Simulation summary

B1 CsF, 2 GPa / GGA-PBEsol / average volume per atom 24.8 Å3/atom; vs expt.: CsF (Fm-3m) at ambient pressure: volume = 27.11 Å³/atom (diffraction)
rock-salt NaI / GGA-PBE / average volume per atom 34.9 Å3/atom; vs expt.: volume = 33.90 Å³/atom (diffraction)
CaF2-type CoSi2, ε_[001] = -2%, uniaxial / GFN1-xTB (tight binding) / average volume per atom 13.6 Å3/atom; vs expt.: unstrained CoSi2 (Fm-3m): volume = 12.87 Å³/atom (diffraction)
GaBAs2 (P-4m2), (001) biaxial strain, ε = -2% / GGA-PBE / average volume per atom 18.0 Å3/atom
AlTi (P-6m2) / r²SCAN / average volume per atom 16.5 Å3/atom
NbHf2N3 (P-3m1) / PET-MAD-S 1.6 (machine-learned potential) / average volume per atom 11.4 Å3/atom
W (Im-3m), (001) biaxial strain, ε = -2% / spline MEAM (force field) / average volume per atom 15.8 Å3/atom; vs expt.: unstrained W (Im-3m): volume = 15.85 Å³/atom (298 K, diffraction)
Au3Mo (Fm-3m) / GGA-PBE (remark: not the ground state) / average volume per atom 17.5 Å3/atom